Formula, Space group, System, Theory, Remark, Result, experimental value
MgPtCuIn, F-43m, -, optPBE-vdW, -, elastic constant C44 57.69 GPa; Poisson's ratio (Hill average) 0.392, -
Ti2Mo2CN, Imm2, -, SG4, -, energy of formation -0.7 eV per atom, -
monoclinic OsRuSb4, P2/m, -, GGA-PBEsol, -, energy of formation -0.2 eV per atom, -
HfMoCu, P4/nmm, -, PET-OMat-S (machine-learned potential), -, lowest optical phonon at the zone centre (negative if imaginary) 75.44 cm⁻¹, -
Sr2OsO6, P-3, -, HSE06, -, energy of formation -1.7 eV per atom, -
delafossite ScCuO2, R-3m, -, LDA, -, volume 12 Å³ per atom, volume 12.75 Å³/atom (diffraction)
monoclinic C3IN, P2_1/m, lattice fixed to that of C3BrN, PBEsol+D3(BJ), doubtful: it relaxed to a cell whose proportions differ from the given one's by over 8%; without LO-TO splitting, top optical phonon 2271 cm⁻¹, -
tetragonal Ti3ReAu2, P4/mmm, -, r²SCAN, -, volume 16 Å³ per atom, -